{"compound": "TbOI", "space_group": "P4/nmm, No. 129", "method": "HSE06", "remark": "4f levels left out", "calculated band gap [eV]": 4.50}
{"compound": "ZnMg₂Tl₃F₉", "space_group": "P3̄m1, No. 164", "method": "HSE06", "calculated band gap [eV]": 5.14}
{"compound": "InZn₄As₃", "space_group": "R3̄m, No. 166", "method": "r²SCAN", "calculated band gap [eV]": 0.00}
{"compound": "Ti₂TeSe", "space_group": "P2₁/c, No. 14", "method": "HSE06", "calculated band gap [eV]": 0.44}
{"compound": "InAg₄Y₃S₈", "space_group": "R3̄m, No. 166", "method": "HSE06", "calculated band gap [eV]": 0.65}
{"compound": "Mo₄Li₂O₁₃", "space_group": "P1̄, No. 2", "method": "HSE06", "calculated band gap [eV]": 3.57}
{"compound": "MgC₂", "space_group": "P4₂/mnm, No. 136", "method": "HSE06", "calculated band gap [eV]": 3.77}
{"compound": "Na₂Nb₄O₁₉Se₄", "space_group": "P1̄, No. 2", "method": "HSE06", "calculated band gap [eV]": 3.85}
{"compound": "CuGdBaSe₃", "space_group": "Cmcm, No. 63", "method": "HSE06", "calculated band gap [eV]": 1.79, "lab value": "band gap 1.96 eV (diffuse reflectance)"}
{"compound": "Au₅Ho₂F₂₁", "space_group": "P1̄, No. 2", "method": "r²SCAN", "remark": "4f levels left out", "calculated band gap [eV]": 2.34}
{"compound": "Au₂Eu", "space_group": "Imma, No. 74", "method": "HSE06", "calculated band gap [eV]": 0.00}
{"compound": "Ga₂PdBa₃", "space_group": "C2/c, No. 15", "method": "r²SCAN", "calculated band gap [eV]": 0.00}